Crystal; Symmetry; System; Theory; Remark; Calculated band gap [eV]; measured
GeSiO4 (001); No. 14; slab thickness = 9.4 Å; PBE0@PBE; -; 5.15; -
In4GaSbAs4; No. 44; -; PBEsol+D3(BJ); -; 0.00; -
NbNO; I41md; (100) surface, 3.9 Å film; HSE06@PBE; -; 3.29; NbNO (P21/c): band gap 2.3 eV (film, 40 nm, (100) face, absorption edge from transmittance and reflectance)
Al2BAs3; No. 156; -; PBE; -; 0.32; -
TaNbC2 (11-20); No. 187; slab thickness = 5.5 Å; PBE+SOC; -; 0.00; -
Ga2PN; No. 115; -; HSE06; -; 0.33; -
Sr2HfSnO6 (100); No. 87; slab thickness = 5.8 Å; HSE06; -; 4.29; -
AlB2-type ScB2; -; -; LDA; -; 0.00; band gap 0 eV (a metal, no gap)
Li3Ga2 (0001); No. 166; slab thickness = 13.8 Å; WC; -; 0.00; -
L12 MnPt3 (111); No. 221; slab thickness = 6.7 Å; LDA; -; 0.00; -
Sn2SSe3; No. 7; ultrathin sheet, layer count 2; TPSS; -; 0.93; -
Sc2InN3; -; (001) thin film, roughly 10 Å in thickness, a {110} face of the cubic parent, outermost scandium substituted with aluminum; HSE06; -; 0.98; -
YLuSe2F2 (11-20); No. 166; slab thickness = 6.1 Å; HSE06; -; 2.96; -
ScNbSiGe (010); No. 26; slab thickness = 15.5 Å; PBEsol; -; 0.00; -
SnGe3S5Se3; -; ultrathin sheet; HSE06; -; 0.90; -
Al2PAs (11-20); No. 156; slab thickness = 7.9 Å; HSE06@PBE; -; 2.46; -
BaSeS; Cc; (010) surface, 4.9 Å film; HSE06@PBE; -; 2.77; -
SrCaPBr (110); No. 123; slab thickness = 12.3 Å; HSE06; -; 1.18; -
Sc2GaN3 (110); No. 139; slab thickness = 8.8 Å; PBE; -; 1.13; -
RhPt (10-10); No. 166; slab thickness = 5.5 Å; PBE; -; 0.00; -
rutile GeO2 (001); No. 136; slab thickness = 5.8 Å; PBE+D3; -; 2.27; bulk GeO2 (rutile, P42/mnm): optical gap 5.35 eV (direct-allowed transition)
GaAl3AsSb3; R3m; (11-20) surface, 6.5 Å film; LDA; doubtful: the gap is so narrow that the bands may be crossed or inverted; 0.14; -
MgZnTe2; No. 156; -; HSE06@PBE; -; 2.14; -
Cu2CdSnTe4; No. 42; -; HSE06; -; 0.64; -
In2AlP2Sb (010); No. 44; slab thickness = 8.5 Å; PBE0@PBE; -; 1.86; -
CdPSe3; No. 148; ultrathin sheet, 1-layer-thick film; PBE0@PBE; -; 2.97; bulk CdPSe3 (rhombohedral, R-3): band gap 2.28 eV
SiSn (0001); No. 166; hydrogen-terminated film, 20.6 Å thick; LDA; -; 0.49; -
zincblende MgTe (110); -; slab thickness = 16.1 Å; HSE06; -; 3.21; bulk MgTe (F-43m): band gap 3.6 eV
AuCu3Sn4 (10-10); No. 164; slab thickness = 11.0 Å; PBE+D3(BJ); -; 0.00; -
rock-salt LaN; -; -; B3LYP; -; 1.31; -
Ba2Sn2Hf3ZrO12; Cm; -; PBE; -; 3.19; -
InAs; -; (110) thin film, thickness ~9 Å, Sb replacing the outermost As atoms; PBE+D3(BJ); -; 0.64; -